Simulation summary

vdW-DF-C09 run on IrSCl (P3m1) finished: atomic volume = 18.7 Å3/atom
r2SCAN run on Cd2Ni3Si (R-3m) finished: atomic volume = 13.5 Å3/atom
PBEsol run on CuAgGa2Br8 (C2), at 3 GPa (remark: without LO-TO splitting) finished: highest Γ-point phonon frequency = 280 cm-1
r2SCAN run on L21-Ni2TiAl finished: lowest zone-center optical phonon frequency (negative if imaginary) = 114.7 cm-1
PET-MAD-S 1.6 (machine-learned potential) run on HfPbGe2O8 (Pmmm) finished: compression modulus = 213 GPa
HSE06 run on AgZr3 (P-6m2) finished: atomic volume = 22.0 Å3/atom [measured: AgZr3 (P4/mmm): volume 20.78 Å³/atom (diffraction)]
LDA run on InAsO4 (I41/a) finished: lowest zone-center optical phonon frequency (negative if imaginary) = 119.1 cm-1
MACE-MPA-0 (machine-learned potential) run on Ti3Cu4Si2 (P-62m) finished: elastic constant C44 = 91.37 GPa, Poisson's ratio from the Hill-averaged bulk and shear moduli = 0.305, v_L (polycrystal) = 6.095 km/s, isotropic aggregate V_S = 3.227 km/s, Debye temperature from elastic constants = 446.7 K
HSE06+D3(BJ) run on HfSn2S6 (P-31m) finished: theoretical bandgap = 1.39 eV
RPA@r2SCAN run on Li5AuO4 (C2/m) finished: ΔE_f = -1.67 eV per atom
r2SCAN run on cubic LaH2 finished: ΔE_f = -0.74 eV per atom [measured: formation enthalpy -208 kJ/mol (roughly)]
r2SCAN run on BaPt2Ni (R-3m), at the lattice parameters of BaIr2Ni finished: phonon contribution to the basal-plane electrical resistivity at 300 K = 11.30 μΩ·cm, phonon-limited electrical resistivity ρ_c at 300 K = 156.2 μΩ·cm, electron-phonon coupling constant λ = 0.376, 300 K electron mean free path = 7.279 nm
r2SCAN+SOC run on SrZrAg2 (P4/mmm) finished: atomic volume = 24.2 Å3/atom
SevenNet-0 (machine-learned potential) run on Au2PdIn (I-4m2) finished: shear modulus (VRH average) = 12.93 GPa, E_Hill = 37.53 GPa, elastic constant C11 = 143.2 GPa, elastic constant C12 = 119.3 GPa, elastic constant C13 = 120.9 GPa, elastic constant C33 = 144.8 GPa
LDA run on VBiO5 (C2/c), biaxially strained by +0.75% in the (001) plane finished: elastic strain energy = 0.358 meV/atom, mean in-plane stress σ_∥ (positive = tensile) = 0.520 GPa
PBEsol run on Fe6TlGe (P4/mmm) finished: elastic constant C13 = 173.7 GPa, elastic constant C33 = 214.9 GPa, elastic constant C44 = 115.3 GPa, maximum local spin moment = 2.459 Bohr magnetons, Poisson's ratio from the Hill-averaged bulk and shear moduli = 0.341, v_L (polycrystal) = 5.218 km/s
r2SCAN run on Sr3Ca3GeO8 (C2/m), under biaxial strain of +3% in the (001) plane, other dimensions fixed (remark: without LO-TO splitting) finished: highest Γ-point phonon frequency = 510 cm-1
PBEsol+SOC run on Ru5Pt3 (P-6m2) finished: theoretical bandgap = 0.00 eV
SevenNet-l3i5 (machine-learned potential) run on Sr2Zn (I4/mmm) finished: compression modulus = 20 GPa
HSE06 run on rutile-type ZrO2, under biaxial strain of +3% in the (001) plane, other dimensions fixed finished: theoretical min. direct gap = 5.023 eV [measured: unstrained ZrO2 (monoclinic, P21/c): smallest direct gap 5.3 eV (electron energy loss spectroscopy)]
PBEsol run on WMoSi2C4 (P3m1), +2% uniaxial strain along [0001] finished: atomic volume = 11.5 Å3/atom
r2SCAN run on Al2SSe2 (Cc) finished: average nearest-neighbor distance around Al (CN = 4) = 2.371 Å
HSE06 run on Sc4Sb3S (Cmmm), on the lattice of Sc4As3S finished: lowest zone-center optical phonon frequency (negative if imaginary) = 79.34 cm-1
PET-OMAD-S (machine-learned potential) run on PdCuGa2 (Fm-3m) finished: lowest zone-center optical phonon frequency (negative if imaginary) = 77.22 cm-1
PBEsol run on SrLi2GeS2Se2 (C2), +1% biaxial strain in the (001) plane finished: atomic volume = 22.2 Å3/atom
HSE06 run on Cs2RhF5 (P4/mmm) finished: atomic volume = 22.5 Å3/atom
PBEsol run on KNaTeBr6 (P312) finished: compression modulus = 9 GPa
PBEsol run on NbAl (Fd-3m), at the lattice parameters of WAl finished: density of states within about 0.2 eV of the Fermi energy = 0.789 states/eV per atom, orientationally averaged unscreened plasma frequency = 5.469 eV, orientation-averaged ρλ product = 8.616 10⁻¹⁶ Ω m²
RS-DDH run on Li2MnSnSe4 (I-4), biaxially strained by +1.5% in the (001) plane finished: theoretical bandgap = 2.67 eV [measured: unstrained Li2MnSnSe4 (orthorhombic): band gap 2.03 eV]
PBEsol run on MgCd3S2Se2 (R3m), biaxially strained by +1% in the (0001) plane finished: atomic volume = 20.7 Å3/atom
r2SCAN+rVV10 run on AuCrSe2 (R3m) finished: atomic volume = 20.6 Å3/atom
PBEsol run on ScMoV4 (F-43m) (remark: without LO-TO splitting) finished: highest Γ-point phonon frequency = 332 cm-1